* Be2MgLi3P3 in I4mm: r²SCAN crystal density 2.04 g/cc, ΔE vs. competing phases 64 meV/atom, atomization energy per atom 3.37 eV atom⁻¹
* TcTiO4 in P2_1/c: r2SCAN+U energy of the lowest non-altermagnetic order relative to the lowest altermagnetic order -10.0 meV per magnetic atom
* Ni6Co2VSi2 in Immm: r²SCAN maximum local magnetic moment 1.49 μB, saturation magnetisation μ_0M_s 0.00 T, abs((N_↑ − N_↓)/(N_↑ + N_↓)) at E_F 0.00 %
* Co2TiAs(111) in Fm-3m: r²SCAN surface energy 1.24 J/m2
* BaV4O10·4H2O in P-1: r2SCAN+U maximum local magnetic moment 0.68 μB, saturation magnetisation μ_0M_s 0.00 T, energy of the lowest non-ferromagnetic order relative to the ferromagnetic state -5 meV per magnetic atom
* RuCa3O5 in P-1: r²SCAN magnetic moment 0.00 Bohr magnetons per atom
* D8m V5Si3: HSE06 computed energy band gap 0.00 eV; vs lab value: band gap 0 eV (metallic, no gap)
* Fe3Sb2O7Br in R3m: r2SCAN+U+rVV10 bulk modulus 50 GPa
* FeCo5In2N2 in I4/mmm: r²SCAN magnetic moment 0.76 Bohr magnetons per atom
* In2TeO6 in Pbcn, NSP calculation: r²SCAN computed E_g^dir 1.67 eV
* Li2SiO3(131) in C2/m: r²SCAN surface energy 0.86 J/m2
* LuEr2C2 in Fddd: r²SCAN (remark: 4f moments left out; the magnetic order is undecided) maximum local magnetic moment 0.05 μB, saturation magnetisation μ_0M_s 0.12 T, abs((N_↑ − N_↓)/(N_↑ + N_↓)) at E_F 51 %
* alpha-Al2O3 in R-3c: HSE06 computed energy band gap 8.10 eV; vs lab value: band gap 8.8 eV
* WHf2O7 in P-1: r2SCAN+rVV10 formation energy -3.21 eV atom⁻¹
* Ru2ZnO5 in P6_3/mmc: r²SCAN magnetic moment 0.00 Bohr magnetons per atom
* PtCu4O5 in Cccm: r2SCAN+U+rVV10 formation energy -0.78 eV atom⁻¹